DFT results

Compound & Symmetry & measured & Functional & Result \\
\hline
Mn$_{5}$Fe$_{2}$ & C2/c & - & PBEsol & a-axis lattice constant 10.75 Å; lattice constant b 4.237 Å; cell parameter along the c axis 6.264 Å; mass per unit volume 9.025 g cm⁻³; average nearest-neighbor distance 2.375 Å; β (conventional cell) 94.53 degrees \\
Ca3Ga2Ge4 & C2/m & - & r2SCAN & a-axis lattice constant 12.02 Å; lattice constant b 4.061 Å; cell parameter along the c axis 8.726 Å; mass per unit volume 4.576 g cm⁻³; average nearest-neighbor distance 2.683 Å; β (conventional cell) 110.4 degrees \\
cubic perovskite SrFeO$_{3}$ & - & a = 3.85 Å & PBEsol & a-axis lattice constant 3.787 Å \\
Ca$_{4}$Zn$_{3}$Sn & R$\bar{3}$m & - & r2SCAN & a-axis lattice constant 5.225 Å; cell parameter along the c axis 25.83 Å \\